ScTa5 (Cmmm), lattice parameters set to ScMo5 values / DFT-HSE06 / density of states within about 0.2 eV of the Fermi energy: 1.061 states/eV per atom
Ti6SeO5 (P-62m), -1% biaxial strain parallel to (10-10) / r²SCAN+rVV10 / strain energy per atom: 3.069 meV per atom / mean in-plane stress σ_∥ (positive = tensile): -4.698 GPa
LaRu2Si2N (I4/mmm) / DFT-HSE06 / computed bandgap energy: 0.00 eV
NbMoPd (P4/nmm) / DFT-r2SCAN / volume per atom: 16.2 Å^3/atom
SrCuSeF (P4/nmm) / PBE0 / computed bandgap energy: 3.20 eV [experiment: SrCuSeF (P4/nmm): optical gap = 2.8 eV (at an unstated temperature, by optical transmission, on a film)]
CsHgBiBr3Cl3 (P1) / MACE-MPA-0 (machine-learned potential) / shear modulus (VRH average): 2.68 GPa / Hill-averaged Young's modulus: 6.76 GPa / Poisson's ratio ν_H in the Hill approximation: 0.263 / polycrystalline longitudinal sound velocity: 1.467 km s⁻¹ / polycrystalline transverse sound velocity: 0.832 km s⁻¹ / θ_D from the mean sound velocity: 78.98 K
Ga5PAs4 (Imm2) / DFT-r2SCAN / formation energy: -0.47 eV/atom
RhCu2Zn3 (P4/mmm) / r²SCAN+rVV10 / density of states within about 0.2 eV of the Fermi energy: 0.279 states/eV per atom
WTiC2 (P-6) / DFT-r2SCAN / volume per atom: 11.2 Å^3/atom
YMn2Hg (R3m) / BEEF-vdW / density of states within about 0.2 eV of the Fermi energy: 0.986 states/eV per atom / mean magnitude of the group velocity on the Fermi surface: 1.887 10⁵ m/s / electron spin polarization in an energy window around E_F: -52.36 % / maximum site-projected spin moment: 2.622 Bohr magnetons
MgBi2Te4 (R-3m) / r²SCAN+D3(BJ) / hole effective mass m_h* harmonically averaged over directions: 0.349 m0
In4Al3P6Sb (Cm), applied [001]–[010] shear of +1.5% / DFT-r2SCAN / computed lowest direct bandgap: 1.476 eV